{"formula": "NaGaPH", "sg": "P3m1", "xc": "TASK", "remark": "doubtful", "harmonic mean of the directional hole effective masses [m₀]": 0.292}
{"formula": "HfVSe2Te2", "sg": "P-3m1", "xc": "r2SCAN+D3(BJ)", "remark": "without LO-TO splitting", "maximum zone-center phonon frequency (no LO-TO splitting) [cm⁻¹]": 247}
{"formula": "ordered Hf0.5Ti0.5PdW", "sg": "Imm2", "xc": "r2SCAN+rVV10", "electronic density of states near the Fermi level (within about 0.2 eV) [states/eV per atom]": 0.951}
{"formula": "La2PtCuGe2", "sg": "P-6m2", "xc": "PET-OMat-S (machine-learned potential)", "wavenumber of the lowest-lying optical phonon at the Brillouin zone centre (negative if imaginary) [cm⁻¹]": -45.52}
{"formula": "Li2SnMg2Te4", "sg": "C2/m", "xc": "r2SCAN", "remark": "without LO-TO splitting", "maximum zone-center phonon frequency (no LO-TO splitting) [cm⁻¹]": 305}
{"formula": "Cd3ZnO4", "sg": "Cmmm", "xc": "HSE06", "computed direct gap Eg,dir [eV]": 0.890, "experiment": "Cd3ZnO4 (alloy, Fm-3m): optical gap = 2.8 eV"}
{"formula": "PbSi7C2Ge6", "sg": "Imm2", "case": "ε_[001] = +1.6%, uniaxial", "xc": "MACE-MPA-0 (machine-learned potential)", "wavenumber of the lowest-lying optical phonon at the Brillouin zone centre (negative if imaginary) [cm⁻¹]": 34.32}
{"formula": "In2Ga4AlN7", "sg": "Imm2", "xc": "HISS", "computed VBM–CBM gap [eV]": 2.62}
{"formula": "Sb2Se2Te", "sg": "R3m", "case": "-3% [0001] uniaxial strain, lateral dimensions fixed", "xc": "rVV10", "strain energy Es [meV per atom]": 4.496, "axial stress under uniaxial loading (tensile positive) [GPa]": -1.694}
{"formula": "orthorhombic cesium lead bromide", "case": "ε_[010] = -1.6%, uniaxial", "xc": "PBEsol", "volume per atom [Å³/atom]": 36.5, "experiment": "unstrained CsPbBr3 (Pnma): volume = 39.83 Å³/atom (diffraction)"}
{"formula": "AlB3N3As", "sg": "Cm", "xc": "r2SCAN", "electronic density of states near the Fermi level (within about 0.2 eV) [states/eV per atom]": 0.059}
{"formula": "magnesium tin nitride", "sg": "Cm", "xc": "PBEsol", "electron effective mass [m₀]": 0.11}
{"formula": "Ta2W4Mo", "sg": "R-3m", "case": "+1.6% [0001] uniaxial strain, lateral dimensions fixed", "xc": "r2SCAN", "remark": "without LO-TO splitting", "maximum zone-center phonon frequency (no LO-TO splitting) [cm⁻¹]": 236}
{"formula": "Au2AgGa", "sg": "P4/mmm", "case": "constrained to the Pd2AgGa lattice", "xc": "r2SCAN", "basal-plane resistivity scaling figure of merit (ρ0λ) [10⁻¹⁶ Ω m²]": 8.182, "ρλ along the c-axis [10⁻¹⁶ Ω m²]": 9.678}
{"formula": "Sr2Fe2OS2F2", "sg": "I4/mmm", "xc": "r2SCAN", "lattice parameter along the a axis [Å]": 4.018, "c-axis lattice parameter [Å]": 18.05, "crystal density [g/cm3]": 4.617, "mean distance to the closest neighbouring atom [Å]": 2.347, "experiment": "a = 4.04, c = 17.998 Å (293 K, diffraction)"}
{"formula": "Ni4Ag", "sg": "R-3m", "xc": "r2SCAN", "elastic stiffness coefficient c13 [GPa]": 101.4, "elastic stiffness coefficient c33 [GPa]": 301.0, "elastic stiffness coefficient c44 [GPa]": 56.29, "highest spin magnetic moment among all atomic sites [Bohr magnetons]": 0.836, "ν_VRH": 0.321, "longitudinal sound velocity vl (polycrystalline) [km/s]": 5.383}